Simulation summary

compound & symmetry & theory & r2SCAN gap with SOC [eV] & expt. \\
\hline
Bi4Te2O9Br2 & P4mm, tetragonal & r²SCAN + spin-orbit coupling & 2.18 & - \\
Bi3InSe6 & P21/m & r²SCAN + spin-orbit coupling & 0.56 & Bi1.5In0.5Se3 (alloy, R-3m): band gap 0.6 eV (film, optical) \\
PtFr2H6 & Fm-3m, cubic & r²SCAN + spin-orbit coupling & 4.18 & - \\
Lu2BaF8 & C2/m, monoclinic & r²SCAN + spin-orbit coupling & 7.11 & - \\
C16H12CdN10S2 & P-1 & r²SCAN + spin-orbit coupling & 3.29 & - \\
K2ZnPH & P21/m & r²SCAN + spin-orbit coupling & 2.28 & - \\
CuP2Se & Pbca, orthorhombic & r²SCAN + spin-orbit coupling & 0.88 & - \\
SrCdGeSe4 & Ama2 & r²SCAN + spin-orbit coupling & 1.79 & band gap 1.9 eV (orthorhombic) \\
As2O5 & P212121 & r²SCAN + spin-orbit coupling & 2.52 & - \\
PbLi2O3 & C2/c, monoclinic & r²SCAN + spin-orbit coupling & 2.14 & - \\
PdNaF3 & P21/m, monoclinic & r²SCAN + spin-orbit coupling & 1.05 & - \\
CaCeGeO5 & C2/c & r²SCAN + spin-orbit coupling & 2.43 & - \\
NaRb2GeBr5 & Cmc21, orthorhombic & r²SCAN + spin-orbit coupling & 2.44 & - \\
CuLuSrS3 & Cmcm, orthorhombic & r²SCAN + spin-orbit coupling & 1.55 & - \\
AlRbS3 & Cc, monoclinic & r²SCAN + spin-orbit coupling & 2.74 & - \\
Al(OH)2Cl·2H2O & C2/c, monoclinic & r²SCAN + spin-orbit coupling & 5.92 & - \\